crystal	space group	experimental value	method	calculated band gap [eV]
tetragonal LiAgI2	No. 129	-	DD-RSH-CAM with spin-orbit coupling	3.4
Mg3PN	Imma	-	HSE06	2.4
triclinic AgBiP2S6	No. 2	band gap 1.7 eV (powder, 295 K, diffuse reflectance)	HSE06	1.9
rhombohedral ZnNi2TeO6	No. 146	-	HSE06	3.2
rhombohedral Cs2Ti2O5	No. 155	-	r2SCAN	4.2
LaMoO4Cl	Pc	-	r2SCAN	3.2
tetragonal KAl(OH)4	No. 88	-	r2SCAN	5.5
hexagonal YScSe3	No. 194	-	r²SCAN+rVV10	0.9
rhombohedral LaLuAl2O6	No. 155	-	HSE06	6.7
orthorhombic RbPaSe3	No. 62	-	HSE06	1.7
rhombohedral NiSiO3	No. 148	-	r2SCAN	2.8
monoclinic CaBe(CO3)2	No. 5	-	DD-r²SCANH	9.9
orthorhombic Ag2HgS2	No. 58	-	HSE06	1.4
cubic KCaCl3	No. 221	-	GW (G0W0@r²SCAN)	7.9
monoclinic ThSbO	No. 12	-	r2SCAN	0.0
triclinic BaBeSi2Te6	No. 1	-	r2SCAN	1.7
monoclinic LaCuSe2	No. 14	-	HSE06	1.7
trigonal GaN	No. 156	GaN (adamantine): band gap 3.4 eV (300 K)	r²SCANh	2.5
orthorhombic Re2BeSi3	No. 21	-	r2SCAN	0.1
Mg3I2Cl4	C2/m	-	HSE06	5.5
Pd3S4Cl2	C2/m	-	HSE06 with spin-orbit coupling	1.3
orthorhombic MoTcBr7	No. 38	-	r²SCAN+rVV10	0.4
orthorhombic PbBrCl	No. 62	-	r²SCAN+rVV10	3.9
MnSnO4	I41md	-	r²SCAN+U	1.1